First-principles data

triclinic C48H20I4 (space group P-1, No. 2) by r2SCAN+D3(BJ) -> formation energy 0.0 eV per atom
tetragonal Hf2SiPTe2 (space group P-4m2, No. 115) by rVV10 -> formation energy -0.7 eV per atom
rhombohedral Ag3In2Sn3 (space group R-3m, No. 166) by WC -> formation energy 0.1 eV per atom
Rb3NaAu2Bi2 (space group Pm) by r2SCAN+D3(BJ) (remark: doubtful: it includes the strain energy of another functional's geometry) -> formation energy -0.5 eV per atom
tetragonal HfMnPt2 (space group P4/mmm, No. 123) by MS2 (remark: doubtful: it includes the strain energy of another functional's geometry) -> formation energy -0.8 eV per atom
hexagonal SnSi2 (space group P6/mmm, No. 191) by optB86b-vdW -> formation energy 0.4 eV per atom
cubic Pd3In (space group Fm-3m, No. 225) by r²SCAN -> formation energy -0.5 eV per atom; vs lab value: Pd3In (I4/mmm): formation enthalpy -212.6 kJ/mol (powder, 320 K, liquid-tin solution calorimetry)
tetragonal Hf2GeAs3 (space group P-4m2, No. 115) by SG4 -> formation energy -0.8 eV per atom